DFT-PBEsol run on Al1 Cu2 Pt1 (F-43m) finished: lowest optical phonon frequency at Γ (imaginary shown as negative) = 131.8 cm-1
HSE06+D3(BJ) run on Cd1 N1 Se3 (R-3) (remark: without LO-TO splitting) finished: highest-frequency Γ mode without LO–TO splitting = 729 cm-1
mBEEF run on Ge1 Ta1 Ti1 (P4/nmm) finished: mean atomic volume = 16.6 Å^3/atom
MS-B86bl run on CdSnBi2 (I-42d) finished: formation energy = 0.07 eV/atom
DFT-HSE06 run on Mn1 O1 Zr3 (Pm-3m), -2% [110] uniaxial strain finished: net magnetization = 0.63 Bohr magnetons per atom
DFT-r2SCAN run on Br2 Cl2 Mg1 Rb2 (I4/mmm) (remark: without LO-TO splitting) finished: highest-frequency Γ mode without LO–TO splitting = 256 cm-1
DFT-HSE06 run on Ge1 Hf1 S1 (P4/nmm) finished: mean atomic volume = 17.3 Å^3/atom [lab value: volume 17.25 Å³/atom (diffraction)]
LAK run on Ba3 Be1 N2 Se1 (P4/mmm) finished: electron effective mass m* = 0.45 mₑ
PBEsol+D3(BJ) run on C2 Cl1 N1 O1 (P-1), at 3 GPa finished: mean atomic volume = 13.6 Å^3/atom
rVV10 run on Al3 In1 Te4 (P63mc) finished: electron effective mass m* = 0.33 mₑ
DFT-PBEsol run on mohite (Cu2SnS3), +1% [001] uniaxial strain finished: energy difference ΔE with respect to the unstrained lattice = 0.484 meV per atom, σ (uniaxial, tension positive) = 0.797 GPa
DFT (LDA) run on Cu2 S1 Se2 Sn1 (Cmc21) (remark: doubtful: it includes the strain energy of another functional's geometry) finished: formation energy = -0.23 eV/atom
MACE-MPA-0 (machine-learned potential) run on A15 Fe, (001) plane strained biaxially by -1.2% finished: lowest optical phonon frequency at Γ (imaginary shown as negative) = 127.8 cm-1
DFT-PBEsol run on Ca1 Cu2 O4 Si1 (I-42m) finished: lowest optical phonon frequency at Γ (imaginary shown as negative) = -42.94 cm-1
DFT-r2SCAN run on Ag1 Sc2 Sn1 (Fm-3m), in the Y2AgSn lattice finished: mean nearest-neighbor separation = 3.197 angstrom, mean bond length between the Sc site and its 8 nearest neighbours = 3.197 angstrom
DFT-PBEsol run on Ag1 Cd2 Ga1 Te4 (I-42m) (remark: without LO-TO splitting) finished: highest-frequency Γ mode without LO–TO splitting = 195 cm-1
DFT-PBEsol run on Nb1 W2 (Cmcm), (100) plane strained biaxially by +1.2% finished: DOS within ~0.2 eV of E_F = 0.430 states/eV per atom, energy difference ΔE with respect to the unstrained lattice = 7.231 meV per atom, mean biaxial stress (tension positive) = 5.925 GPa
DFT-HSE06 run on In1 O4 W1 (C2/m) finished: crystal density = 8.459 g/cm^3, mean nearest-neighbor separation = 1.969 angstrom, lattice parameter along the a axis = 9.703 angstrom, lattice parameter b = 6.047 angstrom, c = 4.858 angstrom, β angle of the conventional unit cell = 92.39 °
SG4 run on Re3 Si4 (I4/mmm), at 16 GPa finished: mean atomic volume = 12.3 Å^3/atom
DFT-HSE06 run on Ag2 Ca1 Ga1 S4 (I-42m) finished: DOS within ~0.2 eV of E_F = 0.246 states/eV per atom
DFT-r2SCAN run on Ga3 Pt2 (P-3m1) (remark: without LO-TO splitting) finished: highest-frequency Γ mode without LO–TO splitting = 220 cm-1
DFT-PBEsol run on Al1 Ga3 Se6 (P1) (remark: without LO-TO splitting) finished: highest-frequency Γ mode without LO–TO splitting = 393 cm-1
BLYP run on In2 Rh2 Sn1 (P-3m1) (remark: without LO-TO splitting) finished: highest-frequency Γ mode without LO–TO splitting = 159 cm-1
DFT-r2SCAN run on SrLaInSn (F-43m) finished: theoretical energy band gap = 0.00 eV
MACE-MPA-0 (machine-learned potential) run on Al2 Ti1 (Cmmm) finished: lowest optical phonon frequency at Γ (imaginary shown as negative) = 198.4 cm-1
DFT (LDA) run on Sc2 Se3 (Immm) finished: mean atomic volume = 22.7 Å^3/atom
rSCAN run on C1 Si1 Ti1 V1 (P-3m1) (remark: doubtful: it includes the strain energy of another functional's geometry) finished: formation energy = -0.75 eV/atom
DFT-r2SCAN run on wurtzite AlN (P63mc), -0.5% [0001] uniaxial strain finished: lattice parameter along the a axis = 3.110 angstrom, c = 4.954 angstrom, crystal density = 3.281 g/cm^3, mean nearest-neighbor separation = 1.887 angstrom, d_min(N–first shell) = 1.887 angstrom, maximum distance from N to its first-shell neighbors = 1.896 angstrom [lab value: unstrained AlN (P63mc): a = 3.11, c = 4.982 Å (fully relaxed); unstrained AlN (wurtzite, P63mc): density 3.3 g/cm³ (298 K)]
optB86b-vdW run on Cu2 Mn1 S4 Sn1 (I-4) (remark: not the ground state) finished: DOS within ~0.2 eV of E_F = 0.117 states/eV per atom, near-E_F spin polarization = -7.38 %, maximum atom-resolved spin moment = 4.027 μ_B [lab value: Cu2 Mn1 S4 Sn1 (I-42m): ordered moment 4.28 μB (single crystal, for Mn, 2 K, single-crystal neutron diffraction)]
DFT-PBEsol run on delafossite AgAlO2 (R-3m) finished: theoretical energy band gap = 1.50 eV [lab value: optical gap 3.6 eV (powder, diffuse reflectance)]
rigid-ion Morse (force field) run on 2H-CuAlO2 (P63/mmc) finished: mean atomic volume = 9.8 Å^3/atom [lab value: volume 9.99 Å³/atom (diffraction)]
optB88-vdW+SOC run on Mn1 Ru2 Ti1 (P4/mmm) finished: net magnetization = 0.80 Bohr magnetons per atom